First-principles data

At the revPBE level, orthorhombic FeSi₂ shows a spin moment at the Fe site of 0.00 Bohr magnetons.
At the r²SCAN level, PrRu4P12 (space group Im-3) shows a V/N of 15.5 Å³ per atom.
According to r2SCAN0, orthorhombic YF₃ (space group Pnma, no. 62) has a lattice parameter along the a axis of 6.360 Å, a cell length b of 6.827 Å and a c of 4.349 Å. In experiments on it, a = 6.367, b = 6.858, c = 4.393 Å (orthorhombic beta-YF3 type, 293 K, Pnma setting, X-ray diffraction, on the paper's own axes).
At the SCAN level, BaMn₂Sb₂ (space group I4/mmm, no. 139) shows a lattice parameter along the a axis of 4.409 Å and a c of 14.197 Å. Measurements on it find a = 4.397, c = 14.33 Å (tetragonal ThCr2Si2-type, single crystal, 300 K, single-crystal XRD).
At the LDA level, RbTiO(AsO4) (space group Pna21) shows a computed minimum direct energy gap of 3.24 eV.
According to r2SCAN0, B1 RbCl has a θD of 176 K. In experiments on it, the Debye temperature is 169 K (NaCl structure, 298 K, from elastic constants, from room-temperature elastic constants).
According to SCAN, B19 TiPd (space group Pmma, no. 51) has a formation enthalpy of -0.65 eV per atom.
At the r²SCAN level, tetragonal BaWO₄ shows a ν (polycrystalline) of 0.319, a single-crystal elastic constant C11 of 99.1 GPa, a single-crystal elastic constant C12 of 57.8 GPa, a single-crystal elastic constant C13 of 44.5 GPa, a single-crystal elastic constant C33 of 85.6 GPa and a single-crystal elastic constant C66 of 36.0 GPa.
At the BLYP level, BaSnS₂ (space group P2₁/c, no. 14) (remark: it relaxed far from the starting structure) shows a formation enthalpy of -1.39 eV per atom.
At the B3LYP level, bixbyite In2O3 (space group Ia-3) shows a formation enthalpy of -1.68 eV per atom. As measured, In2O3 (Ia-3) has a formation enthalpy of -221.3 kcal/mol, or -1.919 eV/atom (298 K).
According to revPBE, rock-salt SrTe (space group Fm3̄m, no. 225) has a bulk modulus of 30 GPa. Experiment gives it a bulk modulus of 40 GPa.
According to r2SCAN0, TbScO3 (space group Pnma) has a V/N of 12.2 Å³ per atom. When it is measured, the volume is 12.39 Å³/atom (diffraction).